Calculated properties

Experiment gives Fe2B (I4/mcm) an ordered moment of 1.9 μB (tetragonal CuAl2-type, for Fe). Within DFT-r2SCAN, tetragonal diiron boride is found to have a spin moment of Fe of 2.45 μB. When Fe2BaSe3 (Pnma) is measured, the ordered moment is 2.8 μB (orthorhombic Pnma, powder, for Fe, neutron scattering). Within revPBE, Fe2BaSe3 in #62 is found to have a spin moment of Fe of 2.96 μB. In experiments on BiFeO3 (R3c), the ordered moment is 3.7 μB (perovskite, for Fe, neutron diffraction). rhombohedral BiFeO3 in R3c was studied in r²SCAN+D3, where its spin moment of Fe equals 3.74 μB. monoclinic bismuth iron molybdate was studied in r²SCAN+rVV10, where its spin moment of Fe equals 3.74 μB. Fe2CoGa in F-43m was studied in r²SCAN+D3, where its spin moment of Fe equals 2.77 μB and its spin moment of Co equals 1.52 μB. Within HSE06+D3, hercynite (iron aluminate) (remark: D3 may have made this false) is found to have a spin moment of Fe of 3.29 μB. In the lab, Fe2GeO4 (Fd-3m) shows an ordered moment of 4.05 μB (for Fe, 1.8 K, neutron powder diffraction). Within DFT-PBEsol, brunogeierite (iron orthogermanate) is found to have a spin moment of Fe of 3.38 μB. Experiment gives FeSb2O4 (P42/mbc) an ordered moment of 3.8 μB (for Fe, 4.2 K, neutron powder diffraction). schafarzikite (FeSb2O4) was studied in r²SCANh, where its spin moment of Fe equals 3.45 μB. Al2Fe3Si4 in #63 was studied in vdW-DF3-opt2, where its spin moment of Fe equals 0.00 μB. Experiment gives FeAl (Pm-3m) an ordered moment of 0 μB (for Fe). B2 iron monoaluminide was studied in DFT-HSE06, where its spin moment of Fe equals 2.81 μB. Within DFT-PBEsol, Fe2(SeO3)3 in P63/m is found to have a spin moment of Fe of 3.60 μB. Fe2Ge3 in #116 was studied in r²SCAN+D4, where its spin moment of Fe equals 1.81 μB. In experiments on PtFe3 (Pm-3m), the ordered moment is 2.7 μB (Cu3Au type, for Fe, 4.2 K, atomically ordered) and the ordered moment is 0.5 μB (ordered fcc, for Pt). Within DFT (LDA), L12 PtFe3 is found to have a spin moment of Fe of 1.54 μB and a spin moment of Pt of 0.05 μB. FeGeO6H6 in #1 was studied in MS2, where its spin moment of Fe equals 0.00 μB. iron pyroborate in #2 was studied in HSE06+D3 (remark: D3 may have made this false), where its spin moment of Fe equals 3.42 μB. orthorhombic YFeO3 in Pnma was studied in PBE+U, where its spin moment of Fe equals 3.83 μB.